DFT results

Calculations on CsNaMg2Bi2 (space group P4mm) with PET-MAD-S 1.6+D3(BJ) (machine-learned potential) yield a single-crystal elastic constant C44 of 6.71 GPa and a Poisson's ratio (Voigt–Reuss–Hill average) of 0.252.
With PBE0-1/3, we obtain for orthorhombic LaMnO3 (remark: doubtful) a calculated largest spacing between adjacent energy levels near the Fermi level of 1.322 eV. In experiments on it, the band gap is 1.3 eV (orthorhombic perovskite).
With HSE, we obtain for Mo2TiSe3Te3 (space group No. 8) a density of states N(E) averaged over approximately EF ± 0.4 eV of 0.216 states/eV per atom.
Calculations on a (110)-oriented Cu2SnSSe2 surface (space group No. 36) (17.6 Å slab) with HISS (remark: doubtful: it includes the strain energy of another functional's geometry) yield a γ_surf of 0.4 J/m^2.
With HSE, we obtain for RuAl3 (space group No. 136) an onset of the high-absorption region (α ≥ 10/μm) of 1.517 eV, a R at 589 nm of 42.10 %, a real refractive index (193 nm) of 1.809 and a k at 193 nm of 2.643.
Calculations on a (001)-oriented MnFeB3 surface (space group No. 63) (10.3 Å slab) with r2SCAN+rVV10 yield a density of states N(E) averaged over approximately EF ± 0.2 eV of 0.341 states/eV per atom, a near-EF spin polarization of -27.43 % and a largest atomic spin magnetic moment of 2.963 Bohr magnetons.
Calculations on the neutral point defect V_O (4-fold site) in Sr2ZrTiO6 (space group No. 12) (supercell of 30 atoms) with r2SCAN+rVV10 yield a calculated largest spacing between adjacent energy levels near the Fermi level of 2.294 eV and a calculated E_LUMO − E_HOMO of 0.000 eV.
With optB88-vdW, we obtain for Hg substituting for Zn in Ba2ZnAl2 (space group C2/m) (1 in 7) a density of states N(E) averaged over approximately EF ± 0.4 eV of 0.731 states/eV per atom.